Compound, Symmetry, Case, Theory, Result, experiment
Co4Sb2Si, No. 140, -, DFT-PBE, length of lattice vector a 9.322 Å; cell parameter along the c axis 4.588 Å, -
AlGa2N3, No. 8, -0.75% biaxial strain in the (001) plane, DFT-PBEsol, length of lattice vector a 11.53 Å; b lattice parameter 3.134 Å; cell parameter along the c axis 7.532 Å; density ρ 5.264 g/cm3; nearest-neighbor distance averaged over all atoms 1.910 Å; minimum first-shell distance around Ga 1.925 Å, -
CuSn, No. 191, +1.2% biaxial strain in the (0001) plane, DFT-PBEsol, length of lattice vector a 5.412 Å; cell parameter along the c axis 4.470 Å; density ρ 8.007 g/cm3; nearest-neighbor distance averaged over all atoms 2.713 Å; minimum first-shell distance around Sn 2.706 Å; longest Sn–neighbour distance in the first coordination sphere 3.125 Å, -
BeSTeZn, No. 8, +0.8% biaxial strain in the (001) plane, DFT-r2SCAN, length of lattice vector a 12.79 Å; b lattice parameter 3.934 Å; cell parameter along the c axis 6.793 Å; density ρ 4.622 g/cm3; nearest-neighbor distance averaged over all atoms 2.276 Å; minimum first-shell distance around S 2.132 Å, -
wurtzite lithium chloride, -, +0.8% uniaxial strain along [0001], DFT-PBE, length of lattice vector a 3.913 Å; cell parameter along the c axis 6.327 Å; density ρ 1.678 g/cm3; nearest-neighbor distance averaged over all atoms 2.386 Å; minimum first-shell distance around Li 2.386 Å; longest Li–neighbour distance in the first coordination sphere 2.397 Å, "LiCl (P63mc): a = 3.852, c = 6.118 Å (film, 223 K, powder X-ray diffraction); unstrained LiCl (rock-salt, Fm-3m): density 2.07 g/cm³"
demicheleite-(Cl) (bismuth sulfochloride), No. 62, -1.5% biaxial strain in the (001) plane, PBE+D3(BJ), length of lattice vector a 7.662 Å; b lattice parameter 3.927 Å; cell parameter along the c axis 10.02 Å; density ρ 6.088 g/cm3; nearest-neighbor distance averaged over all atoms 2.737 Å; minimum first-shell distance around S 2.641 Å, "BiSCl (Pnma): a = 7.7, b = 4, c = 9.87 Å (diffraction, on the paper's own axes); unstrained BiSCl (Pnma): density 6.04 g/cm³ (298 K, X-ray)"
MnFeNiAl, F-43m, -, DFT-PBEsol, length of lattice vector a 5.660 Å; density ρ 7.196 g/cm3; nearest-neighbor distance averaged over all atoms 2.451 Å, -
InSe, -, "sheet, +4% uniaxial strain along a shortest lattice vector", DFT-PBEsol, length of lattice vector a 4.163 Å; b lattice parameter 11.01 Å; nearest-neighbor distance averaged over all atoms 2.666 Å; z_max − z_min of the atomic positions 3.298 Å; minimum first-shell distance around In 2.666 Å; longest In–neighbour distance in the first coordination sphere 2.758 Å, -
Mo2ReS5Se, -, sheet, DFT-PBEsol, length of lattice vector a 3.143 Å; b lattice parameter 16.66 Å; nearest-neighbor distance averaged over all atoms 2.384 Å; z_max − z_min of the atomic positions 3.238 Å; minimum first-shell distance around Re 2.346 Å; longest Re–neighbour distance in the first coordination sphere 2.521 Å, -
HfN6Nb5, No. 187, +1.2% uniaxial strain along [11-20], DFT-PBEsol, length of lattice vector a 2.980 Å; cell parameter along the c axis 16.46 Å; density ρ 9.464 g/cm3; nearest-neighbor distance averaged over all atoms 2.190 Å; minimum first-shell distance around Nb 2.173 Å; longest Nb–neighbour distance in the first coordination sphere 2.213 Å, -
HfZr3O8, I-42m, at 12 GPa, DFT-PBEsol, length of lattice vector a 4.989 Å; cell parameter along the c axis 10.09 Å; density ρ 7.673 g/cm3; nearest-neighbor distance averaged over all atoms 2.067 Å; minimum first-shell distance around Hf 2.063 Å; longest Hf–neighbour distance in the first coordination sphere 2.063 Å, -
N3NbTaZr, No. 44, -0.5% uniaxial strain along [100], DFT-PBE, length of lattice vector a 3.127 Å; b lattice parameter 4.473 Å; cell parameter along the c axis 9.611 Å; density ρ 10.06 g/cm3; nearest-neighbor distance averaged over all atoms 2.209 Å; minimum first-shell distance around Nb 2.231 Å, -